Computed values

Crystal	Space group	System	experiment	Functional	Remark	Result
ZrNi2Si2	I4/mmm	-	-	HSE12s	-	calculated band gap 0.0 eV
Sr2ScO3H	I4mm	on the lattice of Sr2AlO3H	-	r²SCAN	-	static dielectric constant 12
β-tin	I4_1/amd	-	highest zone-centre phonon = 126.6 cm⁻¹ (β-Sn, Γ5 mode, zero-pressure value of fit to pressure data, Raman spectroscopy)	MACE-MPA-0 (machine-learned potential)	without LO-TO splitting	top zone-centre optical mode 109 1/cm
Fe2GaC	C2/m	-	-	PET-OMat-S (machine-learned potential)	not the ground state	lowest q = 0 optical phonon frequency ν_opt (minus sign if imaginary) 99.69 1/cm
CdSn3O4	Amm2	-	-	HLE17	-	calculated band gap 0.2 eV
CsNaMg2As2	P4mm	-	-	WC	-	average electron effective mass 0.13 mₑ
SrRh3Zn2	P6/mmm	-	-	AM05	-	electronic density of states near the Fermi level (within about 0.2 eV) 1.124 states/eV per atom
alpha-cristobalite silica	-	+2% uniaxial strain along [001]	-	HSE06	-	average lateral strain 0.249 %
TiGeO4	P2_1/c	-	-	PET-OMAD-S (machine-learned potential)	-	average κL at 300 K 7.440 W/m·K; κl,avg (300 K, no isotope scattering) 7.496 W/m·K
orthorhombic BaF2	Pnma	-	bulk modulus = 79 GPa (PbCl2 type)	PBEsol	-	bulk elastic modulus 59 GPa
Ta6Cd3Ag	Amm2	-	-	WC	-	volume 18 Å3/atom
Cs2AgRhCl6	P-3m1	-	-	vdW-DF3-opt2	-	bulk elastic modulus 15 GPa
L10 VPt	-	-	-	PBEsol	-	lowest q = 0 optical phonon frequency ν_opt (minus sign if imaginary) 175.3 1/cm
IrInO4	I41md	-	-	HSE06	-	calculated band gap 0.0 eV
TaRhPb	F-43m	on the lattice of TaRhSn	-	PBEsol+DMFT	-	largest persistent d-electron local moment in the paramagnet 0.000 μ_B; max. d-shell μ_inst 1.204 μ_B
Cs3KAu4	Pm-3m	-	-	PET-MAD-S 1.6 (machine-learned potential)	without LO-TO splitting	top zone-centre optical mode 72 1/cm
ZnC4H4O4	C2	-	-	PBEsol	-	ΔEf -0.8 eV per atom
Mn2CoGe	F-43m	+1.5% uniaxial strain along [001], other dimensions held	-	r²SCAN	-	electronic density of states near the Fermi level (within about 0.2 eV) 0.358 states/eV per atom; mean Fermi velocity ⟨vF⟩ 4.951 10⁵ m/s; degree of spin polarisation around EF 4.25 %; maximum site-projected spin moment 3.874 μ_B; energy difference ΔE with respect to the unstrained lattice 0.968 meV/atom; axial stress under uniaxial loading (tensile positive) 1.967 GPa
Ga2AlN3	P3m1	+3% uniaxial strain along [0001], other dimensions held	Ga2AlN3 (alloy, P63mc): band gap = 4.09 eV (film, photoluminescence peak)	HSE06	-	calculated band gap 3.3 eV
MgZn4Se3Te2	Cm	-	-	r²SCAN	-	static dielectric constant 9
MgBeO2	Cm	-	-	PET-OMAD-S (machine-learned potential)	-	transverse acoustic velocity vT in polycrystalline form 3.903 km s⁻¹; θD^el 622.9 K
LiLuC	F-43m	-	-	r²SCAN	-	volume 14 Å3/atom
In2PbBr2I2	C2/m	+2.4% biaxial strain in the (100) plane	-	PBEsol	-	energy difference ΔE with respect to the unstrained lattice 3.508 meV/atom; mean in-plane stress σ∥ (positive = tensile) 0.613 GPa
SnSiGe2	P-4m2	-1.5% biaxial strain in the (001) plane	-	SCAN	-	volume 24 Å3/atom
InB3P4	P-4m2	-	-	r²SCAN	-	volume 15 Å3/atom
Fe2Pd7	Fmmm	-	-	HSE06	-	ΔEf -0.3 eV per atom
Ni2Co3Pd	P-6m2	-0.5% biaxial strain in the (11-20) plane	-	EAM (force field)	-	energy difference ΔE with respect to the unstrained lattice 0.459 meV/atom; mean in-plane stress σ∥ (positive = tensile) -1.240 GPa
PdAuZn	I4mm	-	-	PBEsol	-	θD^el 212.6 K
gadolinium fluorosulfide	P4/nmm	-	band gap = 2.53 eV (optical absorption edge)	HSE06	-	calculated band gap 1.9 eV
NaMgCuF6	P312	-	-	PBEsol	-	volume 13 Å3/atom
zinc blende cadmium sulfide	-	-1% uniaxial strain along [110]	unstrained CdS (P63mc): hole mobility = 0.005 m²/(V s) (300 K, pure); unstrained CdS (sphalerite, F-43m): electron mobility = 20 cm²/(V s)	PBEsol on HSE06 bands + SOC	-	isotropically averaged electron mobility μe at 300 K 414.2 cm²/(V s); electron mobility parallel to the applied stress at 300 K 406.5 cm²/(V s); average electron mobility perpendicular to the stress at 300 K 418.1 cm²/(V s); μh (300 K, directional average) 34.31 cm²/(V s); longitudinal hole mobility μh (along the stress, T = 300 K) 52.20 cm²/(V s); 300 K mobility of holes averaged over directions perpendicular to the stress 25.37 cm²/(V s)
GaAl2As3	C2221	-	-	PBEsol+D3(BJ)	-	ΔEf -0.3 eV per atom